- tetragonal intermetallic YLaRu2Sn2 (P4mm): MACE-MPA-0 (machine-learned potential) formation energy from the elements -0.5 eV/atom
- γ-InSe: rVV10 formation energy from the elements -0.5 eV/atom [experiment: formation enthalpy = -118 kJ/mol (at 298 K)]